DFT results

[PBEsol] tantalum vanadium nitride (TaVN2) in P-6, No. 174, at 1.5 GPa: average DOS within approximately ±0.4 eV of the Fermi level = 0.242 states/eV per atom
[TPSS] HfZrV2S8 in P2/m: average DOS within approximately ±0.4 eV of the Fermi level = 0.463 states/eV per atom, spin polarisation of the electronic states near the Fermi level = 74.77 %, maximum site-projected spin moment = 1.095 μ_B
[LAK] manganese tin oxide (Mn3SnO) in P-4m2, No. 115: average DOS within approximately ±0.4 eV of the Fermi level = 0.304 states/eV per atom, maximum site-projected spin moment = 4.140 μ_B
[PBEsol] Mo-Al compound MoAl2 in I41/amd, No. 141, +2% biaxial strain in the (001) plane, other dimensions held: average DOS within approximately ±0.4 eV of the Fermi level = 0.822 states/eV per atom
[rVV10] vanadium hafnium tantalum carbide (VHfTaC3) in P-3m1, No. 164, +0.8% uniaxial strain along [0001]: average DOS within approximately ±0.4 eV of the Fermi level = 0.352 states/eV per atom
[LDA] C2 Ge1 Sn3 in P3m1, No. 156: average DOS within approximately ±0.4 eV of the Fermi level = 0.215 states/eV per atom
[r2SCAN] indium sodium oxide (In3Na5O4) in P2, No. 3: average DOS within approximately ±0.4 eV of the Fermi level = 0.112 states/eV per atom
[PBEsol] hafnium tantalum molybdenum carbide (HfTaMoC3) in P-3m1, No. 164, -2.25% uniaxial strain along [11-20], other dimensions held: average DOS within approximately ±0.4 eV of the Fermi level = 0.336 states/eV per atom, E_strain = 11.39 meV/atom, uniaxial stress (tension positive) = -13.99 GPa
[PBE] niobium oxide (NbO4) in P4/mcc, No. 124: average DOS within approximately ±0.4 eV of the Fermi level = 0.223 states/eV per atom, highest Γ-point phonon frequency of the simulation cell = 677.0 cm⁻¹
[rev-vdW-DF2] Pd2 S3 Se1 in Pc, No. 7: average DOS within approximately ±0.4 eV of the Fermi level = 0.183 states/eV per atom
[PBEsol] NbTiO4 in Pmn21 (remark: doubtful): average DOS within approximately ±0.4 eV of the Fermi level = 0.429 states/eV per atom
[rSCAN] Ta5NbC6 in P-6, on the lattice of Ta5NbN6: average DOS within approximately ±0.4 eV of the Fermi level = 0.506 states/eV per atom
[AM05] Ta-Co-Cu compound Ta4Co7Cu in C2/m, No. 12, -0.5% biaxial strain in the (100) plane: average DOS within approximately ±0.4 eV of the Fermi level = 1.334 states/eV per atom, E_strain = 1.030 meV/atom, average in-plane stress (tensile positive) = -2.831 GPa
[PBE] lithium nitridoferrate(III) in Ibam, No. 72, at 4 GPa: average DOS within approximately ±0.4 eV of the Fermi level = 0.342 states/eV per atom, spin polarisation of the electronic states near the Fermi level = -38.78 %, maximum site-projected spin moment = 0.707 μ_B
[r2SCAN] ZrTi4Nb3N8 in R3m, at 5 GPa: average DOS within approximately ±0.4 eV of the Fermi level = 0.392 states/eV per atom
[r2SCAN] cobalt indium telluride (Co3In2Te2) in R-3m, No. 166, spins ferromagnetic: average DOS within approximately ±0.4 eV of the Fermi level = 0.426 states/eV per atom, spin polarisation of the electronic states near the Fermi level = -27.36 %, maximum site-projected spin moment = 1.569 μ_B
[PBE] rhodium cobalt arsenide (RhCoAs) in Pnma, No. 62, +3.6% uniaxial strain along [010]: average DOS within approximately ±0.4 eV of the Fermi level = 0.835 states/eV per atom, spin polarisation of the electronic states near the Fermi level = -22.70 %, maximum site-projected spin moment = 0.365 μ_B, E_strain = 8.801 meV/atom, uniaxial stress (tension positive) = 6.075 GPa
[r2SCAN+SOC] Y-Co-Ga compound Y2CoGa8 in P4/mmm, No. 123, +2.4% biaxial strain in the (110) plane: average DOS within approximately ±0.4 eV of the Fermi level = 0.336 states/eV per atom, E_strain = 10.97 meV/atom, average in-plane stress (tensile positive) = 4.000 GPa
[LDA] Cu2 O1 Se1 in P3m1, No. 156: average DOS within approximately ±0.4 eV of the Fermi level = 0.429 states/eV per atom
[PBE] Ge1 Ni8 Si7 in Pm, No. 6, +3% uniaxial strain along [100]: average DOS within approximately ±0.4 eV of the Fermi level = 0.310 states/eV per atom, uniaxial stress (tension positive) = 1.867 GPa
[LDA] S6 Se2 Sn3 V1 in P2/m, No. 10, +0.8% biaxial strain in the (001) plane: average DOS within approximately ±0.4 eV of the Fermi level = 0.384 states/eV per atom, spin polarisation of the electronic states near the Fermi level = 40.21 %, maximum site-projected spin moment = 0.838 μ_B
[PW91] niobium titanium nitride (Nb2TiN3) in P2/m, No. 10: average DOS within approximately ±0.4 eV of the Fermi level = 0.485 states/eV per atom
[PBEsol] O8 Rh1 Sb1 Sr4 in C2/m, No. 12, +2.25% uniaxial strain along [010] (remark: doubtful): average DOS within approximately ±0.4 eV of the Fermi level = 0.137 states/eV per atom
[PBEsol] Fe-Pt compound Fe3Pt in P-4m2, No. 115: average DOS within approximately ±0.4 eV of the Fermi level = 1.285 states/eV per atom, maximum site-projected spin moment = 2.317 μ_B [lab value: Fe3Pt (Pm-3m): ordered moment 2.7 μB (for Fe)]
[LDA] zinc copper gallium oxide (Zn4CuGaO6) in P2/m, No. 10 (remark: doubtful): average DOS within approximately ±0.4 eV of the Fermi level = 0.099 states/eV per atom
[PBEsol] Ti-Mo-Co compound Ti3MoCo8 in R3m, No. 160: average DOS within approximately ±0.4 eV of the Fermi level = 1.515 states/eV per atom
[PBEsol] Au-Cu-Sn compound Au2CuSn3 in Cm, No. 8, -3% biaxial strain in the (010) plane, other dimensions held (remark: doubtful): average DOS within approximately ±0.4 eV of the Fermi level = 0.344 states/eV per atom
[rSCAN] SbBP2 in P3m1, at 1.5 GPa: average DOS within approximately ±0.4 eV of the Fermi level = 0.257 states/eV per atom
[LDA] NbW3Se8 in P-6m2, +3% biaxial strain in the (0001) plane, other dimensions held: average DOS within approximately ±0.4 eV of the Fermi level = 0.229 states/eV per atom
[r2SCAN] Nb1 P1 S10 Ta2 in Pmm2, No. 25, at 1 GPa (remark: doubtful: the cell's symmetry or starting geometry may have kept it from a lower structure): average DOS within approximately ±0.4 eV of the Fermi level = 0.417 states/eV per atom
[rev-vdW-DF2] S3 Se5 Ta4 in Cm, No. 8: average DOS within approximately ±0.4 eV of the Fermi level = 0.623 states/eV per atom
[LDA] tantalum ruthenium nickel silicide (Ta2Ru2Ni3Si8) in R3m, No. 160, +1.5% biaxial strain in the (0001) plane: average DOS within approximately ±0.4 eV of the Fermi level = 0.490 states/eV per atom